DFT results

According to PBEsol, rock-salt ScAs has an atomic volume of 19.9 Å³/atom. Measurements on it find a volume of 20.39 Å³/atom (diffraction).

According to PBEsol, monoclinic MnLi<sub>2</sub>F<sub>5</sub> (space group C2/c, no. 15) (uniaxial strain ε = +2% along [010]) (remark: not the ground state) has an atomic volume of 10.6 Å³/atom. Experimentally, unstrained MnLi2F5 (C2/c) has a volume of 10.62 Å³/atom (diffraction).

According to MEAM (force field), orthorhombic CoFe<sub>4</sub> (space group Fmmm, no. 69) (uniaxial strain ε = +3% along [100]) has an atomic volume of 11.7 Å³/atom.

At the PBEsol level, cubic MnCaO<sub>3</sub> (space group Pm-3m, no. 221) (pressurized to 5 GPa) shows an atomic volume of 9.9 Å³/atom.

According to PET-MAD-S 1.6 (machine-learned potential), LaB12Pb (space group P4/mmm) (+1% biaxial strain in the (001) plane) has an atomic volume of 10.6 Å³/atom.

According to PBEsol, trigonal Al<sub>2</sub>GaIn<sub>3</sub>N<sub>6</sub> (space group P3m1, no. 156) (uniaxial strain ε = -0.75% along [1-100]) has an atomic volume of 13.0 Å³/atom.

According to PBE, Fe (space group I4/mmm) has an atomic volume of 10.8 Å³/atom. Measurements on Fe (Im-3m) find a volume of 11.78 Å³/atom (298 K, diffraction).

At the SevenNet-0 (machine-learned potential) level, monoclinic TiNb<sub>2</sub>HfO<sub>8</sub> (space group Pm, no. 6) (uniaxial strain ε = -2.4% along [100]) shows an atomic volume of 12.0 Å³/atom.

According to GFN1-xTB (tight binding), trigonal In<sub>3</sub>PAs<sub>2</sub> (space group P3m1, no. 156) has an atomic volume of 27.5 Å³/atom.

At the PET-OMat-S (machine-learned potential) level, monoclinic NiPt<sub>2</sub>TiSi<sub>4</sub> (space group Pm, no. 6) (+0.8% equibiaxial strain in (010)) shows an atomic volume of 14.8 Å³/atom.

At the LDA level, NiPt (space group P-6m2) shows an atomic volume of 12.8 Å³/atom.

At the LDA level, InGaTe2 (space group P-3m1) shows an atomic volume of 31.8 Å³/atom.

At the PBE level, hexagonal PdIrMn<sub>6</sub> (space group P-6m2, no. 187) (uniaxial strain ε = +1.6% along [0001]) shows an atomic volume of 11.9 Å³/atom.

At the MACE-MPA-0 (machine-learned potential) level, Na2SiO3 (space group Cmc21) shows an atomic volume of 13.4 Å³/atom. Measurements on Na2SiO3 (Cmc21) find a volume of 12.58 Å³/atom (diffraction).

According to r2SCAN, WC-type MoP (uniaxial strain ε = -0.8% along [0001]) has an atomic volume of 14.4 Å³/atom. As measured, unstrained MoP (P-6m2) has a volume of 14.35 Å³/atom (diffraction).

According to PBE, InAl2N3 (space group Cm) (-0.8% biaxial strain in the (100) plane) has an atomic volume of 12.1 Å³/atom.

According to PBEsol, PbSiGe2 (space group P-4m2) (-0.5% uniaxial strain along [110]) has an atomic volume of 25.8 Å³/atom.

According to PET-MAD-S 1.6 (machine-learned potential), trigonal AlGaInN<sub>3</sub> (space group P3m1, no. 156) has an atomic volume of 12.4 Å³/atom.

According to GFN1-xTB (tight binding), orthorhombic SiGe (space group Imm2, no. 44) has an atomic volume of 24.3 Å³/atom.

At the MACE-MPA-0 (machine-learned potential) level, rhombohedral Mg<sub>3</sub>PbS<sub>4</sub> (space group R3m, no. 160) (pressurized to 4 GPa) shows an atomic volume of 24.1 Å³/atom.

According to PET-OMat-S (machine-learned potential), L21 InCo<sub>2</sub>Fe (-1.5% equibiaxial strain in (001)) has an atomic volume of 13.2 Å³/atom. As measured, unstrained InCo2Fe (Fm-3m) has a volume of 11.67 Å³/atom (diffraction).

According to PBEsol, cubic ZnMg (space group Pm-3m, no. 221) has an atomic volume of 17.3 Å³/atom.

At the PET-OMAD-S+D3(BJ) (machine-learned potential) level, WMoSe4 (space group P-6m2) (+1.5% biaxial strain in the (0001) plane) shows an atomic volume of 19.2 Å³/atom.

According to LDA, orthorhombic SnZr<sub>3</sub>Hf<sub>4</sub> (space group Pmm2, no. 25) (uniaxial strain ε = -1.5% along [010]) has an atomic volume of 20.9 Å³/atom.